First-principles data

With PET-OMat-S+D3(BJ) (machine-learned potential), we obtain for In2GaAlSb4 in P-4m2 an elastic tensor component C44 of 29.11 GPa, a Voigt-Reuss-Hill Poisson ratio ν_VRH of 0.296, a H_V (empirical estimate) of 3.209 GPa, a v_L (polycrystal) of 3.722 km s⁻¹, a transverse elastic wave velocity in the polycrystal of 2.003 km s⁻¹ and a Debye temperature (elastic) of 210.0 K.
Calculations on trigonal NaTi3Se6 (sodium titanium selenide) in P-3m1 with PBE+D3(BJ) yield a mean density of states in a window of roughly ±0.2 eV centred on E_F of 0.440 states/eV per atom.
Calculations on orthorhombic Zn7S6Se in Imm2 ((001) in-plane biaxial strain of -1.5%) with HSE06 hybrid DFT yield a calculated smallest direct gap of 2.996 eV.
With PET-OMat-S (machine-learned potential), we obtain for L12 Fe3Ge an E_form of -0.1 eV per atom.
Calculations on C15 NaPt2 with SevenNet-l3i5 (machine-learned potential) yield a mean atomic volume of 18 Å³/atom. Measurements on it find a volume of 17.45 Å³/atom (diffraction).
With DFT (PBE), we obtain for rhombohedral ScBiAl2O6 (scandium bismuth aluminum oxide) in R3 (uniaxial strain ε = +0.8% along [0001]) (remark: without LO-TO splitting) a top zone-centre optical mode of 689 cm⁻¹.
Calculations on tetragonal niobium phosphide in I41md with PET-MAD-S 1.6 (machine-learned potential) yield a mean atomic volume of 16 Å³/atom.
Calculations on trigonal Ba-Sn-Bi compound BaSn2Bi2 in P-3m1 with PET-OMat-S (machine-learned potential) yield a mean atomic volume of 39 Å³/atom.
Calculations on tetragonal rutile tin dioxide (at 12 gigapascals) with DFT-LDA yield a harmonic mean of the directional hole effective masses of 1.315 m_0.
With DFT (PBE), we obtain for layered hexagonal AlN in P63/mmc (-2.4% uniaxial strain along [0001]) (remark: without LO-TO splitting) a top zone-centre optical mode of 694 cm⁻¹. Measurements on AlN (F-43m) find a highest zone-centre phonon of 646 cm⁻¹ (film, infrared spectroscopic ellipsometry).
With PET-MAD-S 1.6 (machine-learned potential), we obtain for trigonal YAl2N3 (yttrium aluminum nitride) in P-3m1 a G_H of 136.1 GPa, a VRH-averaged elastic modulus E of 335.1 GPa, an elastic tensor component C11 of 406.2 GPa, an elastic tensor component C12 of 148.3 GPa, an elastic tensor component C13 of 62.71 GPa and an elastic tensor component C33 of 511.2 GPa.
With DFT-LDA, we obtain for orthorhombic ordered In0.5Al0.5N in Pmc21 a calculated smallest direct gap of 1.618 eV. In the lab, In0.5Al0.5N (alloy, wurtzite, P63mc) shows an optical gap of 2.56 eV (film, sputtered on sapphire, degenerate n-type 10^20-10^21 cm-3, Burstein-Moss shifted).
With SCAN, we obtain for AgS3 in Im-3m (remark: doubtful) a mean density of states in a window of roughly ±0.2 eV centred on E_F of 0.440 states/eV per atom and a mean carrier speed at the Fermi energy of 6.855 10⁵ m/s.
With MACE-MPA-0 (machine-learned potential), we obtain for a two-dimensional (2D) nanosheet of ordered W0.5Mo0.5O3 (uniaxial strain of -1.2% parallel to the shortest primitive vector) a strain-induced change in total energy of 1.289 meV/atom and an in-plane uniaxial stress (+ tensile, − compressive) of -1.873 N/m.
With DFT (PBEsol), we obtain for monoclinic Au-Cu-Sn compound Au2CuSn3 in C2/m (uniaxial strain ε = -2% along [010]) a mean density of states in a window of roughly ±0.4 eV centred on E_F of 0.358 states/eV per atom and an axial stress under uniaxial loading (tensile positive) of -0.829 GPa.
Calculations on CoPt in P63/mmc (spins ferromagnetic) with TPSS yield a mean density of states in a window of roughly ±0.4 eV centred on E_F of 1.056 states/eV per atom, a spin polarization around the Fermi energy of -64.15 % and a largest atomic spin magnetic moment of 1.891 μ_B. Experimentally, CoPt (P4/mmm) has an ordered moment of 1.7 μB (powder, for Co, neutron diffraction).
With HSE06 hybrid DFT, we obtain for trigonal AlB2N3 in P3m1 a calculated smallest direct gap of 6.278 eV.
Calculations on orthorhombic LiFeHf2O6 (lithium iron hafnium oxide) in Amm2 with HSE06 hybrid DFT (remark: not the ground state) yield a calculated band-gap energy of 2.6 eV.
Calculations on trigonal Ti3O4Te2 in P-3m1 with PBE+D3(BJ) yield a mean atomic volume of 15 Å³/atom.
With DFT (PBE), we obtain for LiZn3B in P6/mmm (at 6 GPa) a mean atomic volume of 13 Å³/atom.
With DFT (PBE), we obtain for orthorhombic CaPdOS in Pmmm a mean atomic volume of 18 Å³/atom.
Calculations on Ge2C3 in R-3m (at 1.5 GPa) with rVV10 yield a mean density of states in a window of roughly ±0.2 eV centred on E_F of 0.166 states/eV per atom.
Calculations on Ag2Cu3NiSn2 in Pm (-3% uniaxial strain along [010]) with DFT (PBE) yield a maximum first-shell Ni–neighbour separation r_max of 3.231 Å and a mean transverse normal strain of 1.533 %.
Calculations on monoclinic Li-Ba-Cd-Sn compound Li2Ba2Cd3Sn3 in Cm ((100) in-plane biaxial strain of -0.75%) with PET-OMAD-S (machine-learned potential) yield a strain-induced change in total energy of 0.368 meV/atom and an average in-plane normal stress (+ tensile, − compressive) of -0.317 GPa.
With r2SCAN+D3(BJ), we obtain for trigonal ordered Mg0.5Zn0.5O in P3m1 (ordered, space group P3m1, 17% unlike pairs) (remark: doubtful: it includes the strain energy of another functional's geometry) an E_form of -2.3 eV per atom.
With DFT-LDA, we obtain for monoclinic ordered In0.25Ga0.75N in Pm (uniaxial strain ε = -1% along [010]) an average electron effective mass of 0.10 m_0.
With DFT-LDA, we obtain for Cs2MgH2F2 in I4/mmm (-3% uniaxial strain along [001]) a mean atomic volume of 17 Å³/atom.
With PBE+D3(BJ), we obtain for hexagonal SbB5N6 in P-6m2 a mean atomic volume of 11 Å³/atom.
With PET-OMat-S (machine-learned potential), we obtain for orthorhombic In3AlNSb3 in Pmm2 ((001) in-plane biaxial strain of +0.5%) a mean atomic volume of 29 Å³/atom.
Calculations on monoclinic Ti2Sn2S5Te3 in Pm ((001) in-plane biaxial strain of -2.4%) with PBE+D3(BJ) yield a lattice parameter a of 6.334 Å, a b-axis length of 3.535 Å, a length of lattice vector c of 12.35 Å, a density ρ of 5.263 g/cc, an average nearest-neighbor distance of 2.538 Å and a shortest Ti nearest-neighbour distance of 2.356 Å.
With DFT (PBE), we obtain for orthorhombic TaNbV2O10 (tantalum niobium vanadium oxide) in Amm2 (ε_biax = +3% in the (001) plane, all other strains zero) a calculated band-gap energy of 1.6 eV.
Calculations on Au9InSn2 in P2 with DFT (PBEsol) yield a mean atomic volume of 18 Å³/atom.